When B4N3P in P-43m is calculated with DFT-r2SCAN, the incompressibility is 291 GPa.
We ran PBE+D3(BJ) on 1T-niobium(IV) selenide in P3̄m1, trigonal and found that its incompressibility is 51 GPa. In the lab, NbSe2 (P63/mmc) shows a bulk modulus of 41 GPa.
We ran PET-OMat-S (machine-learned potential) on HgZnSe₂ in P3m1, trigonal and found that its incompressibility is 47 GPa.
We ran PBE+D3(BJ) on platinum(IV) selenide in P3̄m1, trigonal (in the PtS₂ lattice) and found that its incompressibility is 149 GPa.
When rock-salt tantalum(IV) carbide is calculated with DFT-PBE, the incompressibility is 325 GPa. Experimentally, TaC (Fm-3m) has a bulk modulus of 330 GPa (298 K, isothermal).
We ran DFT-PBE on CdHgS₂ in P4̄m2, tetragonal (in the CdHgSe₂ lattice) and found that its incompressibility is 26 GPa.
When ThAl in Cmcm, orthorhombic is calculated with DFT-r2SCAN, the incompressibility is 72 GPa.
When WSSe in P-3m1 is calculated with PET-OMat-S+D3(BJ) (machine-learned potential), the incompressibility is 60 GPa.
When SnSi2 in Imma (on the lattice of GeSi2) is calculated with GFN1-xTB (tight binding), the incompressibility is 118 GPa.
We ran GFN1-xTB (tight binding) on gallium monophosphide in Pa3̄, cubic and found that its incompressibility is 64 GPa. When GaP (zincblende, F-43m) is measured, the bulk modulus is 88 GPa.
When ZrTa4C5 in R-3m is calculated with PET-MAD-S 1.6 (machine-learned potential), the incompressibility is 248 GPa.
When cubic perovskite CsCaCl3 in Pm-3m is calculated with SCAN, the incompressibility is 29 GPa. As measured, it has a bulk modulus of 25.3 GPa (cubic perovskite, 290 K, high-pressure neutron powder diffraction).
We ran PET-OMat-S (machine-learned potential) on InGa₂PBi₂ in P3m1, trigonal and found that its incompressibility is 38 GPa.
We ran PET-MAD-S 1.6 (machine-learned potential) on Cd₄SSe₂Te in Pm, monoclinic and found that its incompressibility is 47 GPa.
We ran r2SCAN+D3(BJ) on HfTiS₄ in P3m1, trigonal and found that its incompressibility is 41 GPa.
We ran PET-OMat-S (machine-learned potential) on NbSi₃C₄ in P3m1, trigonal and found that its incompressibility is 195 GPa.
We ran DFT-PBEsol on Cd₂ZnF₆ in P3̄m1, trigonal and found that its incompressibility is 112 GPa.
We ran PET-OMAD-S (machine-learned potential) on Sc₅AlN₆ in R32, rhombohedral and found that its incompressibility is 167 GPa.
When NiPtCu₆ in Fm3̄m, cubic is calculated with PET-OMat-S (machine-learned potential), the incompressibility is 157 GPa.
We ran SevenNet-l3i5 (machine-learned potential) on Pb₂ScTaS₆ in C2/m, monoclinic and found that its incompressibility is 66 GPa.
We ran DFT (LDA) on GeScInTe₄ in R3m, rhombohedral and found that its incompressibility is 40 GPa.
When osbornite (titanium(III) nitride) is calculated with DFT-PBEsol, the incompressibility is 299 GPa. Experiment gives TiN (Fm-3m) a bulk modulus of 277 GPa.
When LiSc in Pm3̄m, cubic is calculated with PET-MAD-S 1.6 (machine-learned potential), the incompressibility is 55 GPa.
We ran PET-OMat-S (machine-learned potential) on CsCl-type AgLi in Pm-3m and found that its incompressibility is 39 GPa.